DFT results

Crystal  Space group  Case  Method  Remark  Calculated band gap [eV]  experimental value
Na3Sn2ClF6  #167  single point on the r2SCAN geometry  hybrid DFT (HSE06)  -  4.24  optical gap = 3.88 eV (UV-vis-NIR diffuse reflectance edge)
Cs3Sb2Br9 (caesium antimony bromide)  #164  geometry optimized at the r²SCAN+rVV10 level  an optimally tuned hybrid with spin-orbit coupling  -  3.01  optical gap = 2.3 eV (trigonal)
wolframite indium orthotantalate  -  -  hybrid DFT (HSE06)  -  5.32  -
inverse spinel NiFe2O4  Imma  on the r2SCAN+U structure  G0W0@r2SCAN+U with spin-orbit coupling  -  2.74  -
rock-salt calcium monoselenide  #225  -  optB86b-vdW  -  2.00  band gap = 3.85 eV
Ir2S3 (diiridium trisulfide)  #60  -  hybrid DFT (HSE06)  -  1.83  -
AlAs (aluminium arsenide)  -  -  BEEF-vdW  -  1.73  band gap = 2.1 eV (zinc blende, photoresponse of surface barrier contact)
Na2SiO3  Cmc21  -  r2SCAN0  -  6.91  -
β-tripotassium hexafluoroaluminate  -  -  hybrid DFT (HSE06)  -  8.70  -
orthorhombic strontium zirconium oxide  #62  single point on the r2SCAN geometry  QSGW with the vertex  -  6.82  -
scheelite-type barium tungsten oxide  -  single point on the r2SCAN geometry  PBEsol with ACBN0's U's  -  5.85  -
HgCl2  Pnma  on the r2SCAN+rVV10 structure  mBJ  -  4.20  band gap = 4.4 eV
monoclinic zinc tungsten oxide  -  single point on the r2SCAN geometry  G0W0@r2SCAN, plus r2SCAN's shift by spin-orbit coupling  -  4.57  -
ZnSb2O6  P42/mnm  -  PBE0  -  3.58  band gap = 3.38 eV (tri-rutile, single crystal, optical absorption)
Li2SiO3 (dilithium metasilicate)  #36  -  r2SCAN0  -  8.48  -
rock-salt calcium monotelluride  -  geometry optimized at the r²SCAN+rVV10 level  evGW0  -  3.45  optical gap = 4.1 eV
fergusonite samarium orthoniobate  -  -  hybrid DFT (HSE06)  4f levels left out  5.30  band gap = 4.95 eV (monoclinic fergusonite, powder, UV-vis diffuse reflectance)
cubic caesium lead chloride  -  -  HSEsol  -  2.52  -
double perovskite Cs2NaFeCl6  Fm-3m  -  vdW-DF-cx  -  0.78  band gap = 2.48 eV (cubic ordered double perovskite, single crystal, 90 K, optical absorption)
Pd3P2S8 (palladium thiophosphate)  #164  -  BLYP  it relaxed far from the starting structure  1.70  optical gap = 2.2 eV (approximate value)
Be2SiO4  R-3  -  hybrid DFT (HSE06)  -  7.91  band gap = 8.5 eV (single crystal, 300 K, estimate from VUV reflection and luminescence excitation spectra)
Na2O2 (disodium peroxide)  #189  -  DFT-PBEsol  -  1.88  -
Rb2In2(Te4O10)(TeO3)2  #2  single point on the r2SCAN geometry  G0W0@r2SCAN  -  5.15  -
rutile ZnF2  P42/mnm  -  optB86b-vdW  -  3.54  band gap = 7.0 eV
MnWO4  P2/c  -  r2SCAN+D4  -  1.87  -
K2Au2SnS4 (potassium gold tin sulfide)  #2  -  LAK  -  2.20  band gap = 2.75 eV (triclinic)
BaLa2In2S7 (barium lanthanum indium sulfide)  #55  single point on the r2SCAN geometry  evGW0  -  2.79  -
Tb3Fe5O12  Ia-3d  -  r2SCAN0  4f levels left out  4.47  -
rock-salt SrO  Fm-3m  -  LAK  -  3.90  band gap = 5.7 eV
α-NaFeO2-type KBiSe2  -  geometry optimized at the r²SCAN+rVV10 level  mBJ  -  1.79  band gap = 1.09 eV (powder, diffuse reflectance)
chalcopyrite ZnGeP2  I-42d  on the r2SCAN structure  r2SCAN0  -  2.66  band gap = 2.2 eV (chalcopyrite, 298 K)
BaMnO3  P63mc  -  RPBE  -  2.02  -